DFT results

| crystal | symmetry | case | experiment | functional | remark | result |
|---|---|---|---|---|---|---|
| CdSb2 | I4_122 | (211)-oriented surface | - | r2SCAN+rVV10 | - | surface formation energy 0.49 J/m² |
| Nd4Bi3 | I-43d | - | - | r²SCAN | - | density 8.78 g/cm³; energy relative to competing phases 30 meV per atom; DOS(EF) 0.70 per eV per atom |
| Ga2SbSc5 | Cmcm | - | - | r2SCAN+rVV10 | - | density 4.71 g/cm³; energy relative to competing phases -16 meV per atom; cohesive energy Ec 4.51 eV per atom; DOS(EF) 0.48 per eV per atom |
| LiPa3O8 | Pm-3m | - | - | HSE | - | theoretical electronic band gap 4.07 eV |
| caesium peroxide (Cs2O2) | Immm | - | - | r2SCAN+rVV10 | - | bulk modulus K 29 GPa |
| O7SeTe2 | Pmn2_1 | - | density = 4.85 g/cm³ (X-ray diffraction) | r2SCAN+rVV10 | - | density 4.92 g/cm³; energy relative to competing phases 44 meV per atom; cohesive energy Ec 3.68 eV per atom |
| AuBa | Pnma | - | volume = 32.83 Å³/atom (diffraction) | r2SCAN+rVV10 | - | average volume per atom 32.6 A^3/atom |
| Ti7Nb8PdC16 | P-1 | - | - | r²SCAN | - | bulk modulus K 278 GPa |
| LiN4ReSr2 | P2_1/m | - | - | r2SCAN+rVV10 | - | formation energy per atom -1.07 eV per atom |
| BiMg2O4 | C2/m | - | - | QSGW with the vertex | - | vertex-corrected QSGW band gap 1.65 eV; Eg^dir (QSGW + vertex) 2.51 eV |
| Cu3As | P63/mmc | (0001) surface | - | RPBE | on (0001), next to As and Cu | final-state energy EFS for O2 dissociation (adjacent fragments, RPBE) -2.40 eV |
| BaAl2Te4 | P4/nbm | - | volume = 34.77 Å³/atom (diffraction) | HSE06+D3 | - | average volume per atom 32.8 A^3/atom |
| lithium beryllium silicate (Li2BeSiO4) | Pc | neutral oxygen monovacancy | - | r²SCAN | - | change in net magnetic moment per vacancy 0.00 Bohr magnetons |
| CdZnSeS | R3m | - | Cd0.5Zn0.5S0.5Se0.5 (wurtzite, P63mc): band gap = 2.43 eV (film, 300 K, optical transmission) | HSE06+D3 | - | theoretical minimum vertical gap between the valence and conduction bands 1.71 eV; theoretical band gap in the presence of spin-orbit coupling 1.57 eV; density 5.16 g/cm³; energy relative to competing phases 79 meV per atom |
| B4Os4Th | P4_2/n | - | - | r²SCAN | - | shear elastic modulus 137 GPa; elastic modulus (E) 355 GPa |
| Sn2YZn | P4/nmm | - | - | r2SCAN+rVV10 | - | Wulff shape elongation 1.06; equilibrium morphology flatness 1; dominant facet family's share of the equilibrium crystal shape (ECS) area 34 %; weighted surface energy of the Wulff shape 1.01 J/m²; formation energy E_f of 5 nm NPs -0.337 eV per atom; equilibrium morphology sphericity 0.95 |